Computed values

r2SCAN meta-GGA predicts that the (100) surface of FeAu (P4/mmm) has an electron work function of 4.26 eV.
HSE06+D3 predicts that NSF3 (Pnma) has a total magnetic moment per atom of 0.00 Bohr magnetons per atom.
r2SCAN meta-GGA predicts that hexagonal Nb4SnC3 (P63/mmc) has a total magnetic moment per atom of 0.00 Bohr magnetons per atom.
r2SCAN+rVV10 predicts that the (201) monoclinic Cs2PbTe3 surface (C2/m) (remark: perhaps lowered by a distortion) has a surface energy σ of 0.22 J/m2.
r2SCAN meta-GGA predicts that orthorhombic Cs2AgNbS4 (Fddd) has a volume of 33.2 Å³/atom. In the lab, Cs2AgNbS4 (Fddd) shows a volume of 32.21 Å³/atom (diffraction).
r2SCAN meta-GGA predicts that hexagonal Nb36Ga17C18As (P-6m2) has a density ρ of 7.70 g/cm³, a decomposition energy (negative if stable) of 5 meV/atom, an atomization energy per atom of 6.44 eV/atom and a total density of states (TDOS) at E_F of 0.39 per eV per atom.
r2SCAN meta-GGA gives Sc5S6 (C2/m) a density ρ of 3.31 g/cm³, a decomposition energy (negative if stable) of -30 meV/atom, an atomization energy per atom of 5.65 eV/atom and a total density of states (TDOS) at E_F of 0.43 per eV per atom.
HSE06 hybrid DFT predicts that monoclinic Ag4CdSi2S7 (Cc) has a calculated minimum direct energy gap of 2.66 eV, a calculated energy gap including spin-orbit interaction of 2.36 eV, a density ρ of 4.42 g/cm³ and a decomposition energy (negative if stable) of 4 meV/atom.
HSE06 hybrid DFT gives galena (PbS) (Fm-3m) a calculated VBM–CBM gap of 0.81 eV. When PbS (Fm-3m) is measured, the band gap is 0.41 eV (direct).
r2SCAN meta-GGA gives rhombohedral NiCo3As3S5 (R3) a maximum on-site magnetic moment of 0.64 μ_B, a μ_0M of 0.13 T, a magnitude of the spin polarization at the Fermi level of 100 % and an energy of the lowest non-ferromagnetic order relative to the ferromagnetic state of 33 meV per magnetic atom.
r2SCAN meta-GGA gives hexagonal Gd3Ru2In4 (P-6) (remark: the magnetic order is undecided) a maximum on-site magnetic moment of 7.14 μ_B, a μ_0M of 1.28 T, a magnitude of the spin polarization at the Fermi level of 11 % and an energy of the lowest non-ferromagnetic order relative to the ferromagnetic state of 14 meV per magnetic atom.
r2SCAN+rVV10 predicts that Mg2SiSe4 (Pnma) has a modulus of elasticity in shear of 27 GPa and an E of 70 GPa.
HSE06 hybrid DFT predicts that Zn3TeS2 (Cmc21) has a calculated minimum direct energy gap of 2.85 eV, a density ρ of 4.74 g/cm³ and a decomposition energy (negative if stable) of 35 meV/atom.
r2SCAN meta-GGA gives H in an interstitial position in orthorhombic Ca3Ni14Si (Cmmm) an E_b of one added H atom of 0.26 eV, a volume change on inserting one H atom of 3.0 Å3 and a difference in total cell magnetic moment (with minus without one interstitial H atom) of -0.52 μ_B.
r2SCAN meta-GGA gives Mn3Al9Si (P63/mmc) a volume of 14.2 Å³/atom.
r2SCAN meta-GGA predicts that the (110) cubic Pr3InO surface (Pm-3m) has an electron work function of 2.84 eV.
r2SCAN meta-GGA gives orthorhombic Y3ZnGa2 (Cmcm) a bulk modulus K of 64 GPa.
a hydrogen-like model (on r2SCAN+rVV10's band mass) gives a Na-for-Zn substitution in trigonal ordered ZnTe0.8Se0.2 (P3m1) (remark: a hydrogen-like estimate) an acceptor level above the VBM of 0.10 eV and a depth of the defect's deepest level from the nearer band edge of 0.10 eV.
r2SCAN+rVV10 predicts that hexagonal La2NiSb2 (P63/mmc) has a bulk modulus K of 75 GPa.
r2SCAN meta-GGA predicts that monoclinic FeCo4Al (C2/m) has a mean energy for a set of vacant lattice sites of 1.64 eV.
r2SCAN meta-GGA gives the (100) surface of BaAu4Sn12 (Im-3) an electron work function of 4.32 eV.
r2SCAN meta-GGA predicts that orthorhombic Mg11Rh4In9 (Cmmm) has a volume of 19.9 Å³/atom.
r2SCAN meta-GGA gives CuZn2InSe4 (I-42m) a ΔH_f of -0.70 eV/atom.
r2SCAN+rVV10 gives rhombohedral CsScSe2 (R-3m) a modulus of elasticity in shear of 27 GPa and an E of 68 GPa.